GGA-PBEsol gives KScSe2 in R3m, rhombohedral (remark: without LO-TO splitting) a highest Γ-point phonon frequency of 278 1/cm.
EAM (force field) gives Ti3Mo4 in R-3m (remark: without LO-TO splitting) a highest Γ-point phonon frequency of 288 1/cm.
PET-OMat-S (machine-learned potential) predicts that Mn4Fe2GeSi in P-4m2 (at 16 GPa) has a lowest optical phonon frequency at Γ (imaginary shown as negative) of 162.7 1/cm.
PET-OMAD-S (machine-learned potential) gives Ge2MoSi2V3 in Pmm2, orthorhombic (remark: without LO-TO splitting) a highest Γ-point phonon frequency of 415 1/cm.
GGA-PBEsol gives Pd6Cu2AgZn3 in P-1 a calculated E_gap of 0.0 eV.
GGA-PBEsol predicts that W3Mo5 in P-4m2 has a compression modulus of 298 GPa.
SOGGA gives CaIr3Sc2 in P4/mmm, tetragonal a cell volume per atom of 17 A^3/atom.
HSE12s predicts that CrLaSi2 in Cmcm, orthorhombic (remark: not the ground state) has a magnetization M of 1.1 μB/atom.
vdW-DF3-opt2 gives Ir2Nb2Sr in I4/mmm, tetragonal a cell volume per atom of 21 A^3/atom.
HSEsol gives O4PtZr in I41md, tetragonal a lowest optical phonon frequency at Γ (imaginary shown as negative) of 100.6 1/cm.
GGA-PBEsol gives C3HfMoTa in Imm2, orthorhombic a compression modulus of 315 GPa.
GGA-PBEsol predicts that CdZn3S2Se2 in Amm2 (on the lattice of MgZn3S2Se2) has a lowest optical phonon frequency at Γ (imaginary shown as negative) of 37.66 1/cm.
GGA-PBEsol gives Cu2InTa in Fm-3m, cubic (+2% biaxial strain in the (110) plane) (remark: without LO-TO splitting) a highest Γ-point phonon frequency of 189 1/cm.
GGA-PBEsol predicts that 2H-silicon carbide in P63mc, hexagonal (+0.8% uniaxial strain along [1-100]) has a calculated lowest direct band-gap energy E_dir of 3.797 eV. As measured, unstrained SiC (cubic, F-43m) has a smallest direct gap of 6.0 eV (300 K).
GGA-PBEsol predicts that Ba2S4Sn in Ama2, orthorhombic has a cell volume per atom of 29 A^3/atom. As measured, Ba2S4Sn (Pna21) has a volume of 29.54 Å³/atom (diffraction).
HSE06 hybrid DFT predicts that KRbIn2As2O in Cm (+1.5% shear strain between [010] and [100]) has a mean nearest-neighbour distance of 2.524 angstrom, a distance from potassium to the closest atom in its first coordination shell of 2.945 angstrom and a longest K bond length in the first coordination shell of 2.946 angstrom.